Calculated properties

Measurements on unstrained SiO2 (α-quartz, P3121) find a band gap of 8.9 eV. Calculations on orthorhombic tridymite (SiO2) (space group C2221) (+1.6% uniaxial strain along [100]) with HSE06 yield a computed band gap of 7.31 eV.

With r2SCAN+SOC, we obtain for NbCoAg (space group P6₃/mmc) a computed band gap of 0.00 eV.

With SOGGA11, we obtain for Y2ScPt6Pd3 (space group C2/m) a computed band gap of 0.00 eV.

Calculations on NaIO₃ (space group R3m) with GW (G₀W₀@PBE) yield a computed band gap of 4.11 eV.

Calculations on full-Heusler LiPd₂Si with PBEsol+DMFT yield a computed band gap of 0.00 eV.

With OFR2, we obtain for Hf₂CS (space group R3m) a computed band gap of 0.00 eV.

With PBEsol, we obtain for AcLaTl2Se2S2 (space group P2/m) (+1.5% shear strain between [010] and [100]) a computed band gap of 1.71 eV.

Experiment gives unstrained GaAs (F-43m) a band gap of 1.35 eV (direct). With HSE06, we obtain for wurtzite GaAs (-3% biaxial strain in the (11-20) plane) a computed band gap of 1.08 eV.

Calculations on YAgSSe (space group Cmm2) (+2.25% uniaxial strain along [010]) with HSE06 yield a computed band gap of 1.82 eV.

Measurements on SnO2 (tetragonal, P42/mnm) find a band gap of 3.6 eV. With rVV10, we obtain for pyrite-type SnO2 (space group Pa-3) a computed band gap of 0.40 eV.

With evGW0@r2SCAN, we obtain for ordered Mg₀.₅Cd₀.₅Te (space group P4̄m2) (+1.2% biaxial strain in the (001) plane) a computed band gap of 2.73 eV.

In experiments on Sn2TiO4 (P42/mbc), the band gap is 1.5 eV (powder, surface photovoltage spectroscopy). With CAM-B3LYP, we obtain for Sn₂TiO₄ (space group P3̄m1) a computed band gap of 5.24 eV.

Calculations on CaZn₄SeTe₄ (space group Imm2) with LDA+U+SOC yield a computed band gap of 0.81 eV.

With r2SCAN+D3(BJ)-ATM, we obtain for Mg2Bi2S4IBr (space group Cm) a computed band gap of 2.44 eV.

Calculations on AlBN₂ (space group P4̄m2) (at 5 GPa) with r2SCAN yield a computed band gap of 3.64 eV.

Calculations on Bi₄S₃OCl₄ (space group P3m1) with DD-RSH-CAM yield a computed band gap of 2.61 eV.

With PBEsol, we obtain for InAlGa₂P₂Bi₂ (space group Amm2) a computed band gap of 0.00 eV.

With PBEsol, we obtain for MgIn₂SiO₆ (space group R3̄) a computed band gap of 2.14 eV.

In the lab, NbB (Cmcm) shows a band gap of 0 eV (a metal, no gap). With PBEsol+DMFT, we obtain for CrB-type NbB a computed band gap of 0.00 eV.

With HSE06, we obtain for Mn₂FeCo (space group Pmm2) (at 4 GPa) a computed band gap of 0.00 eV.

With evGW0@r2SCAN, we obtain for Ga₂AlInAs₃Sb (space group Cm) (+2% biaxial strain in the (100) plane) a computed band gap of 0.76 eV.

Calculations on HfRh₂Zn (space group Pmmm) (on the lattice of TaRh2Zn) with PBEsol yield a computed band gap of 0.00 eV.

As measured, Tl2SiSe3 (phase not stated) has a band gap of 2.1 eV. Calculations on Tl₂SiSe₃ (space group P1̄) with HSE06 yield a computed band gap of 2.38 eV.

In experiments on TiSi2 (face-centred orthorhombic, Fddd), the band gap is 0 eV (a metal, no gap). With HSE06, we obtain for C40 TiSi₂ a computed band gap of 0.00 eV.